Calculated properties

DFT (PBEsol) run on Sr4Cu6AlGa (Fmm2), on the lattice of Sr4Au6AlGa finished: DOS within ~0.4 eV of EF = 0.585 states/eV per atom
DFT-LDA run on Rh₂MnTi (P4/mmm, no. 123) (remark: not the ground state; doubtful: it relaxed to a cell whose proportions differ from the given one's by over 8%) finished: magnetization M = 0.70 μB per atom
DFT (PBEsol) run on PdK₂S₂ (Pbam, no. 55) finished: longitudinal wave velocity of the polycrystalline aggregate = 4.077 km/s, transverse elastic wave velocity in the polycrystal = 2.175 km/s, ΘD (elastic) = 251.1 K
r2SCAN+D3(BJ) run on C₆H₁₄O₅ (C2, no. 5), external pressure of 3 GPa finished: cell length a = 10.35 Å, lattice parameter b = 7.075 Å, c-axis lattice parameter = 4.789 Å, mass per unit volume = 1.647 g/cm^3, average distance from each atom to its closest neighbor = 1.049 Å, shortest H–neighbor distance in the first coordination shell = 0.990 Å [experimental value: C6H14O5 (C2): a = 10.675, b = 7.35, c = 5.197 Å (on the paper's own axes)]
vdW-DF-C09 run on BiMg (P6₃/mmc, no. 194), lattice fixed to that of LiBi (remark: doubtful) finished: DOS within ~0.2 eV of EF = 0.421 states/eV per atom
r2SCAN meta-GGA run on BaCo2Si (P63/mmc), -2.4% biaxial strain in the (0001) plane finished: magnetization M = 0.79 μB per atom
DFT (PBEsol) run on HgPt₂Ca₂ (Immm, no. 71) finished: ΘD (elastic) = 206.3 K
r2SCAN meta-GGA run on PbAg₂BaSSe₃ (Cm, no. 8) finished: mass per unit volume = 6.222 g/cm^3, average distance from each atom to its closest neighbor = 2.695 Å, cell length a = 8.385 Å, lattice parameter b = 10.27 Å, c-axis lattice parameter = 6.472 Å, lattice parameter β (conventional cell) = 127.4 deg
PBEsol+SOC run on Zn₂Au₂Pd (R3̄m, no. 166) finished: average volume per atom = 15.0 Å³/atom
DFT (PBEsol) run on CdZn₂Ca₃S₃Se₃ (Cm, no. 8) finished: average volume per atom = 25.5 Å³/atom
SevenNet-l3i5 (machine-learned potential) run on Zr6NiSe2 (P-62m) finished: average volume per atom = 19.6 Å³/atom
DFT (PBEsol) run on ZrSeTe (I2₁2₁2₁, no. 24) finished: calculated minimum direct energy gap = 1.277 eV
MACE-MPA-0 (machine-learned potential) run on Al₅Cu₂Ta (I4/mmm, no. 139) (remark: without LO-TO splitting) finished: highest-frequency Γ mode without LO–TO splitting = 330 cm-1
DFT (PBEsol) run on alpha-MoB₂ finished: elastic constant C13 = 246.4 GPa, elastic constant C33 = 410.9 GPa, elastic constant C44 = 156.2 GPa, Poisson's ratio νH in the Hill approximation = 0.278, longitudinal wave velocity of the polycrystalline aggregate = 8.492 km/s, transverse elastic wave velocity in the polycrystal = 4.709 km/s
SevenNet-l3i5 (machine-learned potential) run on Co₁₀MoTi (R3̄, no. 148) finished: G_VRH = 66.82 GPa, Hill Young's modulus EH = 179.9 GPa, elastic constant C11 = 296.8 GPa, elastic constant C12 = 182.3 GPa, elastic constant C13 = 117.3 GPa, elastic constant C33 = 328.9 GPa
rev-vdW-DF2 run on C2N2 (Pbca), at 1 GPa finished: electron effective mass = 2.04 mₑ